Simulation summary

Q: What does HSE06@PBE give for AsLiSe2 (110) (C2/m, #12) (film 16.2 angstroms in thickness)?
A: The calculated E_gap is 0.49 eV.
In experiments on bulk AsLiSe2 (Cc), the band gap is 1.11 eV (powder).

Task: estimate the optB88-vdW result for a nanosheet of MoSe2Te2W (Pm, #6) (1-layer-thick film) (remark: doubtful: it includes the strain energy of another functional's geometry).
Answer: E_form -0.27 eV/atom